HSE06 predicts that ordered In$_{0.6}$Ga$_{0.4}$P$_{0.6}$As$_{0.4}$ [Imm2, no. 44] (biaxially strained by +2% in the (001) plane, cell otherwise fixed) has a mean NN distance of 2.520 angstrom, a shortest center-to-vertex distance in the In coordination polyhedron of 2.574 angstrom and a longest center-to-vertex distance in the In coordination polyhedron of 2.641 angstrom.
HLE17 predicts that ordered Mg$_{0.25}$Hg$_{0.75}$Se$_{0.25}$Te$_{0.75}$ [R3m, no. 160] (remark: doubtful: the gap is so narrow that the bands may be inverted) has an electron effective mass m* of 0.03 m0.
r2SCAN+D3(BJ) gives BeZn$_3$Te$_2$S$_2$ [C2, no. 5] a direction-averaged hole mass m$_h$ (harmonic mean) of 0.380 m0.
optB86b-vdW gives I8BrCl3 [P1] (remark: doubtful: it includes the strain energy of another functional's geometry) a formation energy from the elements of -0.50 eV atom⁻¹.
HSE06 predicts that the Mg-Cd-Nd compound Mg$_2$CdNd [Fm$\bar{3}$m, no. 225] (remark: doubtful: the run may have ended in a false, metastable or unconverged electronic or spin state) has a density of states N(E) averaged over approximately E$_F$ ± 0.4 eV of 1.185 states/eV per atom, a DOS spin polarization near E$_F$ of 67.77 % and a largest local spin magnetic moment μ$_{spin}$ of 3.732 μB.
HSE06 predicts that the lanthanum indium nitride LaInN [P4/nmm, no. 129] has a lowest zone-centre optic mode frequency (negative when imaginary) of 20.85 cm^-1.
SevenNet-0 (machine-learned potential) gives LiCuGa$_2$Se$_3$S [P1, no. 1] a transverse wave speed c$_T$ in a polycrystalline solid of 2.043 km/s and a Θ$_D$ (elastic) of 242.1 K.
r2SCAN+SOC gives B19 MoIr [Pmma] (-2% uniaxial strain along [001]) a cell volume per atom of 14.6 Å^3/atom. As measured, unstrained MoIr (Pmma) has a volume of 14.64 Å³/atom (diffraction).